Li9Ge4 (Cmcm): theory against experiment

### Volume
| source | value | notes |
|---|---|---|
| measured | 16.61 Å³/atom | diffraction |
| DFT-r2SCAN | 15.48 Å³/atom | calculated |

### Density
| source | value | notes |
|---|---|---|
| measured | 2.71 g/cm³ | single crystal, X-ray density, X-ray diffraction |
| measured | 2.62 g/cm³ | directly measured, not X-ray density |
| DFT-r2SCAN | 2.91 g/cm³ | calculated |